| Compound | Symmetry | System | Functional | Remark | ω_max(Γ) [cm⁻¹] | expt. |
|---|---|---|---|---|---|---|
| cubic LaZn | Pm-3m | -1.5% biaxial strain in the (110) plane | PET-OMat-S (machine-learned potential) | without LO-TO splitting | 124 | - |
| InCu2Sb | P-6m2 | - | DFT-PBEsol | without LO-TO splitting | 234 | - |
| CsCl-type HfRu | - | - | DFT-PBE | without LO-TO splitting | 162 | - |
| rock-salt BaS | - | +1.6% biaxial strain in the (001) plane | DFT-PBEsol | without LO-TO splitting | 158 | unstrained BaS (Fm-3m): highest zone-centre phonon = 150 cm⁻¹ (infrared reflection TO mode) |
| rock-salt ScS | Fm-3m | - | MACE-MPA-0 (machine-learned potential) | without LO-TO splitting | 283 | - |
| tetragonal WGeSi | P4/nmm | - | DFT-PBEsol | without LO-TO splitting | 406 | - |
| AlB2-type ZrB2 | P6/mmm | -0.8% biaxial strain in the (11-20) plane | DFT-r2SCAN | without LO-TO splitting | 799 | - |
| TaB2 | P6/mmm | on the lattice of HfB2 | DFT-PBEsol | without LO-TO splitting | 755 | - |
| wurtzite MgSe | P63mc | - | DFT-PBEsol | without LO-TO splitting | 289 | - |
| tetragonal Ta3Ru2W | P4/mmm | - | MACE-MPA-0 (machine-learned potential) | without LO-TO splitting | 179 | - |
| trigonal AgCu2Al | P-3m1 | - | DFT-PBEsol | without LO-TO splitting | 322 | - |
| delafossite CuAlO2 | R-3m | - | DFT-PBEsol | without LO-TO splitting | 757 | highest zone-centre phonon = 767 cm⁻¹ (delafossite, powder, Raman spectroscopy) |
| antifluorite Li2Se | - | -2% biaxial strain in the (111) plane | DFT-PBEsol | without LO-TO splitting | 372 | - |
| cubic CoAgAl2 | Fm-3m | - | DFT-r2SCAN | without LO-TO splitting | 292 | - |
| rock-salt SrSe | Fm-3m | -1.2% biaxial strain in the (001) plane | DFT-PBEsol | without LO-TO splitting | 150 | unstrained SrSe (Fm-3m): zone-centre TO phonon = 141 cm⁻¹ |
| D022 TiAl3 | - | +1.6% uniaxial strain along [001] | DFT-PBEsol | without LO-TO splitting | 352 | - |
| B2 MgLa | - | - | PET-OMat-S (machine-learned potential) | without LO-TO splitting | 193 | - |
| tetragonal Al2GaP2As | I-4m2 | - | DFT-PBEsol | without LO-TO splitting | 438 | - |
| trigonal AlB2N2P | P3m1 | - | PET-OMat-S (machine-learned potential) | without LO-TO splitting | 1040 | - |
| zinc-blende AlP | F-43m | - | DFT-PBEsol | without LO-TO splitting | 434 | zone-centre TO phonon = 54.5 meV (zincblende) |
| trigonal GaAl2P3 | P3m1 | - | DFT-PBEsol | without LO-TO splitting | 441 | - |
| ZnAl2O4 spinel | Fd-3m | - | DFT-PBEsol | without LO-TO splitting | 754 | highest zone-centre phonon = 758 cm⁻¹ (single crystal, Raman) |
| rhombohedral Al4C3 | R-3m | -1.6% biaxial strain in the (0001) plane | DFT-PBEsol | without LO-TO splitting | 854 | unstrained Al4C3 (R-3m): highest zone-centre phonon = 864.4 cm⁻¹ (powder, Raman) |
| B2 VRu | Pm-3m | - | DFT-PBEsol | without LO-TO splitting | 91 | - |